Simulation summary

At the PBE level, fluorite CdF₂ [Fm3̄m] shows a calculated electronic band gap of 2.87 eV. Experiment gives it a band gap of 7.8 eV (an indirect gap, at an unstated temperature).